[DFT-PBEsol] YAg (space group No. 194): B0 = 64 GPa; vs expt.: YAg (Pm-3m): bulk modulus 70.1 GPa (single crystal, from measured single-crystal elastic constants)
[DFT-PBEsol] ScAlGa (space group No. 139): B0 = 88 GPa
[DFT-PBEsol] GaAlSe3 (space group No. 161): B0 = 78 GPa
[DFT-PBEsol] NaCaLuF6 (space group No. 143): B0 = 88 GPa
[DFT-PBEsol] InAl2P2Sb (space group No. 44): B0 = 68 GPa
[PET-OMAD-S (machine-learned potential)] ZrRuAl2 (space group No. 216): B0 = 147 GPa
[DFT-PBEsol] Ti2RuZn (space group No. 123): B0 = 169 GPa
[PET-MAD-S 1.6 (machine-learned potential)] RbKTl2Br3Cl (space group No. 6): B0 = 16 GPa
[DFT-PBEsol] Ba3PbSn2O9 (space group No. 164): B0 = 137 GPa
[HSE06+D3(BJ)] ordered NbS1.25Se0.75 (space group No. 156): B0 = 62 GPa
[HSE12s] MgScInAl (space group No. 47): B0 = 69 GPa
[PET-OMAD-S (machine-learned potential)] Be2Sn2PAs3 (space group C2): B0 = 66 GPa
[DFT-PBEsol] Sc2SbAsSe6 (space group No. 6): B0 = 35 GPa
[MACE-MPA-0 (machine-learned potential)] Sc6InBi2S3 (space group No. 12): B0 = 74 GPa
[PET-OMAD-S (machine-learned potential)] Cd4TeSe3 (space group P-43m): B0 = 48 GPa
[DFT-PBEsol] Ti8Al2BiSb (space group No. 2): B0 = 121 GPa
[SevenNet-0 (machine-learned potential)] Al6WO12 (space group No. 148): B0 = 207 GPa
[PET-OMat-S (machine-learned potential)] PdCo8 (space group No. 139): B0 = 173 GPa
[BEEF-vdW] InBiCl6 (space group P312): B0 = 12 GPa
[DFT-PBEsol] CuAgCdGeTe4 (space group I-4): B0 = 50 GPa
[DFT-PBEsol] LaYAg2Te4 (space group No. 4): B0 = 43 GPa
[DFT-PBEsol] Pb3ZnSeTe3 (space group No. 38): B0 = 33 GPa
[rVV10] Ti4AsPS4 (space group No. 10): B0 = 54 GPa
[DFT-PBEsol] HfWSi (space group No. 62): B0 = 214 GPa